Computed values

V$_3$In$_9$Si in P6$_3$/mmc / PBE / atomic volume 20.9 Å³ per atom
MgCrO2 in R-3m / PBEsol (remark: not the ground state) / lowest optical-branch frequency at the BZ center (negative for an imaginary mode) 270.7 cm^-1
Pb$_2$CdSeTe$_2$ in I4mm, +3% equibiaxial strain in (001), other strain components zero / r2SCAN / nearest-neighbor distance averaged over all atoms 2.986 Å / shortest Cd nearest-neighbour distance 2.791 Å / longest center-to-vertex distance in the Cd coordination polyhedron 3.248 Å
TiMo in Cmmm, [100]–[010] shear strain: +3.38% / LDA / calculated E$_g$ 0.00 eV
Cs$_2$RbMnO$_3$ in P2$_1$2$_1$2$_1$ / PBE+U / calculated band gap on the k-point mesh, which may exceed the true gap (0 if below 0.1 eV) 1.01 eV
Cu$_3$Co$_2$Ni in P$\bar{3}$m1 / r2SCAN / DOS within ~0.2 eV of E$_F$ 0.631 states/eV per atom / spin polarisation in the vicinity of the Fermi level -46.55 % / maximum site-projected spin moment 1.919 μ_B
paraelectric LiTaO$_3$ / LDA / atomic volume 10.3 Å³ per atom [expt.: LiTaO3 (R3c): volume 10.57 Å³/atom (293 K, diffraction)]
MnP-type IrSi / SevenNet-l3i5 (machine-learned potential) / enthalpy of formation -0.70 eV atom⁻¹ [expt.: formation enthalpy -134 kJ/mol, or -0.694 eV/atom (298 K)]
TaWRu in Amm2 / r2SCAN / DOS within ~0.2 eV of E$_F$ 0.774 states/eV per atom
ordered HfSiSe$_{0.5}$S$_{0.5}$ in P4mm, +1% uniaxial deformation along [001] / PBE (remark: without LO-TO splitting) / highest-frequency Γ mode without LO–TO splitting 350 cm^-1
HfPdS$_4$ in P2/m / rVV10 (remark: doubtful: the gap is so narrow that the bands may be crossed or inverted) / calculated E$_g$ 0.11 eV
HgMgSeTe in R3m / SevenNet-l3i5+D3(BJ) (machine-learned potential) / elastic modulus C$_{44}$ 10.36 GPa / isotropic Poisson ratio (VRH) 0.372 / longitudinal sound speed in the polycrystalline material 3.146 km s⁻¹ / transverse elastic wave velocity in the polycrystal 1.421 km s⁻¹ / elastic Debye temperature θ$_D$ 151.8 K